Calculated properties

We ran r²SCAN+D3(BJ) on Ti2Sn3S5Se5 (Cm, No. 8) (under biaxial strain of +1.5% in the (001) plane) and found that its volume is 24 Å³/atom.

We ran MS-B86bl on the Fe-Co compound Fe6Co (R-3m, No. 166) (pressure: 1.5 GPa) and found that its density of states within about 0.2 eV of the Fermi level is 0.739 states/eV per atom, its spin polarisation near the Fermi level is 35.72 % and its largest spin moment on one atom is 2.535 μB.

When B6P5As (Cm, No. 8) is calculated with GFN1-xTB (tight binding), the hole mass (harmonic mean over directions) is 0.229 m_e.

We ran DFT-LDA on the Mn-Fe compound Mn5Fe (Amm2, No. 38) (remark: doubtful: it includes the strain energy of another functional's geometry) and found that its energy of formation is -0.1 eV/atom.

We ran PET-MAD-S 1.6 (machine-learned potential) on B4PAsSb2 (Pmm2) and found that its energy of formation is 0.1 eV/atom.

We ran DFT (PBEsol) on the scandium niobium boride Sc2NbB6 (P6/mmm, No. 191) and found that its energy of formation is -1.0 eV/atom.

When BaMgLaTaO6 (F-43m) is calculated with DFT (PBEsol), the energy of formation is -3.1 eV/atom.

We ran DFT (PBEsol) on the titanium hafnium carbide Ti3HfC3 (Cmcm, No. 63) (remark: without LO-TO splitting) and found that its top optical phonon is 686 cm-1.

We ran HSE06 hybrid DFT on ordered Mg0.5Hg0.5Se (R3m, No. 160) and found that its theoretical smallest direct gap is 1.106 eV.

We ran rVV10 on the tin bromide SnBr4 (C2/c, No. 15) (pressure: 8 GPa) and found that its volume is 26 Å³/atom. In the lab, SnBr4 (P21/c) at ambient pressure shows a volume of 38.96 Å³/atom (diffraction).

We ran MACE-MPA-0 (machine-learned potential) on the scandium nickel gallium germanide Sc3NiGa3Ge2 (P-62m, No. 189) and found that its energy of formation is -0.7 eV/atom.

When NaHg (Cmcm) (at 3 GPa) is calculated with r2SCAN meta-GGA, the density of states within about 0.4 eV of the Fermi level is 0.364 states/eV per atom.